r2SCAN+rVV10 run on Pb2Ti3O8 in C2/m, #12 finished: magnetic moment = 0.00 μB/atom
DFT-r2SCAN run on V3N2 in R-3c finished: calculated band gap = 0.00 eV
DFT-r2SCAN run on LiMgAlH6 in R3, #146 finished: formation energy = -0.22 eV/atom [measured: LiMgAlH6 (P321): formation enthalpy = -186.4 kJ/mol, or -0.2147 eV/atom]
DFT-r2SCAN run on PbPr2Ge2S8 in Cc, #9 finished: shear modulus = 16 GPa, Young's modulus = 43 GPa
DFT-HSE06 run on GaAl3N4 in Pm finished: calculated least direct gap = 4.93 eV, calculated band gap with spin-orbit coupling = 4.92 eV [measured: Al0.75Ga0.25N (alloy, wurtzite, P63mc): band gap = 5.25 eV (film, 300 K, deep-UV photoluminescence)]
DFT-r2SCAN run on Sc3Ga in P63/mmc, #194 finished: bulk modulus = 71 GPa
DFT-r2SCAN run on Ag4TeSe2 in C2/m finished: shear modulus = 12 GPa, Young's modulus = 32 GPa
r2SCAN+rVV10 run on orthorhombic KCaCl3 finished: bulk modulus = 27 GPa
DFT-HSE06 run on Ba2Sr(CO3)3 in P63mc, #186 finished: calculated band gap = 6.12 eV
r2SCAN+rVV10 run on KNa4Cl5 in R-3m, #166 finished: formation energy = -2.16 eV/atom
r2SCAN+rVV10 run on HgBiAs in C2/m, #12 finished: density = 10.15 g/cm³, energy above competing phases = 54 meV/atom, cohesive energy = 2.09 eV/atom, states at Fermi level = 0.13 per eV per atom
DFT-r2SCAN run on FeGa6Sn2 in Amm2 finished: density = 7.00 g/cm³, energy above competing phases = 130 meV/atom, cohesive energy = 3.05 eV/atom, states at Fermi level = 0.37 per eV per atom
DFT-HSE06 run on Sb4SiS8 in F-43m, #216 finished: calculated least direct gap = 2.22 eV
r2SCAN+rVV10 run on Cd3Ga2S6 in R3, #146 finished: density = 4.21 g/cm³, energy above competing phases = 55 meV/atom, cohesive energy = 3.36 eV/atom
DFT-r2SCAN run on Mn6FeCo in P4/mmm, #123 finished: volume = 12.7 Å³/atom
derived from DFT (r2SCAN) run on Sr2P2Se6 in P21/c, #14 finished: band gap of the r2SCAN run from which G0W0 starts = 2.64 eV
DFT-HSE06 run on AgAlCr4S8 in F-43m, #216 finished: formation energy = -1.02 eV/atom
r2SCAN+rVV10 run on skutterudite CoAs3 in Im-3, (110) surface, no spin finished: surface energy = 1.52 J/m2
derived from diffusion Monte Carlo on cohesion (with LDA's fixed nodes) and from the RPA on formation and cohesion (on r2SCAN's orbitals) run on BaAl(BO3)F2 in P63/m, #176 finished: shortfall of the RPA's cohesive energy = 0.35 eV per atom
DFT-r2SCAN run on TaAs in I41md finished: formation energy = -0.64 eV/atom
r2SCAN+rVV10 run on RbNaZrS3 in C2/c, #15 finished: formation energy = -1.70 eV/atom
PBEsol+DMFT at 600 K run on pyrochlore Dy2V2O7 (remark: 4f levels left out) finished: magnetic ions' share of the states at the poorer edge of the gap by DMFT, taken as 0 if there is no gap or a wide band sets it = 84 %
rev-vdW-DF2 run on InSiTe3 in P-31m finished: volume = 31.2 Å³/atom
r2SCAN+U run on Y3MoO6 in R-3, (11-20) surface finished: surface energy = 1.52 J/m2
DFT-r2SCAN run on Zr2RhAu3 (111) surface in P4mm, #99 finished: surface energy = 1.51 J/m2
DFT-r2SCAN run on SmCoAsO in P4/nmm, #129 finished: volume = 16.0 Å³/atom
DFT-r2SCAN run on NdMn2Ge2 in I4/mmm finished: formation energy = -0.63 eV/atom
DFT-HSE06 run on Sr2Sn in Pnma finished: calculated least direct gap = 0.58 eV, density = 4.23 g/cm³, energy above competing phases = -60 meV/atom [measured: density = 4.29 g/cm³ (NiSiTi type, X-ray diffraction)]
r2SCAN+rVV10 run on CsS4 in Pbcm, #57 finished: shear modulus = 7 GPa, Young's modulus = 18 GPa
DFT-r2SCAN run on ScHf4NbSi4 in P4/m, #83 finished: largest atomic moment = 0.15 μB, magnetisation = 0.05 T, size of the spin polarisation at Fermi level = 6 %
DFT-r2SCAN run on Hg2ZnS3 in Cmc21 finished: formation energy = -0.46 eV/atom
DFT-r2SCAN run on GdNi2P2 in I4/mmm finished: shear modulus = 91 GPa, Young's modulus = 228 GPa